{"formula": "Fe4Pt5Pd", "sg": "P4/mmm", "xc": "r2SCAN+SOC", "near-Fermi-level density of states (DOS, window half-width ≈ 0.4 eV) [states/eV per atom]": 0.701, "max. atomic spin moment m_s [Bohr magnetons]": 3.276, "maximum on-site orbital magnetic moment (absolute value) [Bohr magnetons]": 0.060}
{"formula": "Nb2VSi2", "sg": "P4/mbm", "case": "neutral C interstitial defect, 30-atom cell", "xc": "AM05", "near-Fermi-level density of states (DOS, window half-width ≈ 0.4 eV) [states/eV per atom]": 0.703}
{"formula": "RuIr3Co", "sg": "C2/m", "case": "(1 0 0) surface plane, 9.7 Å film", "xc": "DFT (PBEsol)", "magnetic moment [μ_B/atom]": 0.34}
{"formula": "Rh4Zn3Sb", "sg": "I4/mmm", "case": "neutral Zn-on-Sb antisite, 32-atom cell, from the pure elements", "xc": "OFR2", "remark": "doubtful: it includes the strain energy of another functional's geometry", "defect formation enthalpy ΔH_f [eV]": 0.21}
{"formula": "Hf3Ta2Ge3", "sg": "P6_3/mcm", "case": "Pb substitutional on Ge, 1 in 12", "xc": "r2SCAN meta-GGA", "remark": "doubtful: two programs disagree under PBEsol", "substitution energy E_sub [eV]": 2.31}
{"formula": "Cd3TeSe2", "sg": "C2", "xc": "DFT (PBEsol)", "enthalpy of formation [eV/atom]": -0.41}
{"formula": "In3Ga4P3As4", "sg": "R3m", "xc": "HSE06 hybrid DFT", "calculated widest band gap in the vicinity of the Fermi level [eV]": 0.698, "calculated highest occupied to lowest unoccupied eigenvalue gap [eV]": 0.698}
{"formula": "Rb2PtC4N4", "sg": "Imma", "case": "P substitutional on N (2-fold site), 1 in 16", "xc": "B1WC", "calculated widest band gap in the vicinity of the Fermi level [eV]": 3.531, "calculated highest occupied to lowest unoccupied eigenvalue gap [eV]": 3.531}
{"formula": "NaBeP", "sg": "P-6m2", "case": "(11-20) surface plane, 3.7 Å film", "xc": "HSE06 hybrid DFT", "ionization potential (IP) [eV]": 3.61}
{"formula": "Ca2Pd3Si", "sg": "R-3m", "case": "As substitutional on Si, 1 in 4", "xc": "DFT (PBEsol)", "near-Fermi-level density of states (DOS, window half-width ≈ 0.4 eV) [states/eV per atom]": 0.385}
{"formula": "Si6C5Ge", "sg": "Pm", "case": "neutral vacancy on the C sublattice (site 3 of 5), 24-atom cell, from the pure elements", "xc": "HSE06 hybrid DFT", "remark": "doubtful: it includes the strain energy of another functional's geometry", "defect formation enthalpy ΔH_f [eV]": 3.55}
{"formula": "Sc2AlN3", "sg": "C2/m", "xc": "DD-r2SCANH", "calculated E_gap [eV]": 1.64}
{"formula": "LaScNi2Ga2", "sg": "P-3m1", "case": "(10-10) surface plane, 7.4 Å film", "xc": "r2SCAN meta-GGA", "calculated E_gap [eV]": 0.00}
{"formula": "Zr3TaC2N2", "sg": "R-3m", "case": "neutral vacancy on the N sublattice, 32-atom cell", "xc": "r2SCAN+SOC", "near-Fermi-level density of states (DOS, window half-width ≈ 0.4 eV) [states/eV per atom]": 0.282}
{"formula": "NiC4N6", "sg": "P4_2/mnm", "xc": "HSE06 hybrid DFT", "calculated widest band gap in the vicinity of the Fermi level [eV]": 4.291, "calculated highest occupied to lowest unoccupied eigenvalue gap [eV]": 4.291, "max. atomic spin moment m_s [Bohr magnetons]": 1.715, "experiment": "NiC4N6 (Pnnm): ordered moment 2.21 μB (for Ni, neutron powder diffraction)"}
{"formula": "SrTl2As2", "sg": "C2/m", "xc": "DFT (PBEsol)", "atomic volume [Å³ per atom]": 29.4}
{"formula": "SrPbSe2", "sg": "P4/mmm", "case": "(1 1 0) surface plane, 12.3 Å film", "xc": "BLYP", "CBM depth below vacuum [eV]": 2.37}
{"formula": "Fe5PtPd3Ni", "sg": "P4mm", "case": "(1 1 0) surface plane, 3.7 Å film", "xc": "PET-OMat-S (machine-learned potential)", "surface energy σ [J m-2]": 1.94}
{"formula": "RhZn2Ga", "sg": "P4/mmm", "case": "neutral vacancy on the Ga sublattice, 32-atom cell", "xc": "HSE06 hybrid DFT", "near-Fermi-level density of states (DOS, window half-width ≈ 0.4 eV) [states/eV per atom]": 0.332}
{"formula": "Hg5SeTe4", "sg": "Cm", "case": "(0 1 0) surface plane, 6.8 Å film", "xc": "r2SCAN meta-GGA", "average nearest-neighbor distance [angstrom]": 2.745, "film thickness measured between the outermost atomic centers [angstrom]": 5.051, "closest atom–atom distance [angstrom]": 2.619}
{"formula": "CaYAgS3", "sg": "P2_1/m", "xc": "LAK", "calculated widest band gap in the vicinity of the Fermi level [eV]": 1.564, "calculated highest occupied to lowest unoccupied eigenvalue gap [eV]": 1.564}
{"formula": "CaSn4Se6", "sg": "Cmm2", "case": "(1 0 0) surface plane, 8.7 Å film", "xc": "DFT (PBEsol)", "near-Fermi-level density of states (DOS, window half-width ≈ 0.2 eV) [states/eV per atom]": 0.426}
{"formula": "BaCaZn", "sg": "C2/m", "case": "(0 1 0) surface plane, 8.9 Å film", "xc": "PET-OMAD-S (machine-learned potential)", "surface energy σ [J m-2]": 0.39}
{"formula": "BaRuIrGe2", "sg": "I-4m2", "case": "(1 0 0) surface plane, 17.1 Å film", "xc": "r2SCAN+SOC", "remark": "doubtful: it includes the strain energy of another functional's geometry", "surface energy σ [J m-2]": 1.45}
{"formula": "Ga2Se2Te", "sg": "I4_1md", "case": "Bi substitutional on Ga, 1 in 16", "xc": "SOGGA", "remark": "doubtful: it includes the strain energy of another functional's geometry", "substitution energy E_sub [eV]": 1.45}
{"formula": "RuCo2Ni3Cu2", "sg": "C2/m", "xc": "SevenNet-l3i5 (machine-learned potential)", "transverse elastic wave velocity in the polycrystal [km s⁻¹]": 2.870, "Debye temperature Θ_D from the average sound velocity [K]": 425.1}
{"formula": "Zr5RuCo4", "sg": "P4/mmm", "case": "(1 0 1) surface plane, 9.3 Å film", "xc": "HSEsol", "vacuum work function [eV]": 3.97}
{"formula": "Re4CrSi3", "sg": "I4/mcm", "xc": "DFT (PBEsol)", "enthalpy of formation [eV/atom]": -0.22}
{"formula": "AuAg4Al", "sg": "Cmmm", "case": "(1 0 0) surface plane, 7.8 Å film", "xc": "DFT-LDA", "remark": "doubtful: it includes the strain energy of another functional's geometry", "surface energy σ [J m-2]": 1.38}
{"formula": "La2AlSi", "sg": "Pmc2_1", "case": "As substitutional on Si, 1 in 8", "xc": "DFT-LDA", "remark": "doubtful: it includes the strain energy of another functional's geometry", "substitution energy E_sub [eV]": -1.25}
{"formula": "2H-NbSe2", "case": "P substitutional on Se, 1 in 16", "xc": "revTPSS", "remark": "doubtful: the cells may differ in a second way, such as a distortion that only some of them made, so their differences needn't come from the stated change", "near-Fermi-level density of states (DOS, window half-width ≈ 0.4 eV) [states/eV per atom]": 0.570}
{"formula": "K3Na3Bi2", "sg": "P3m1", "case": "(11-20) surface, 8.4 Å film", "xc": "HSE06 hybrid DFT", "calculated E_gap [eV]": 0.30}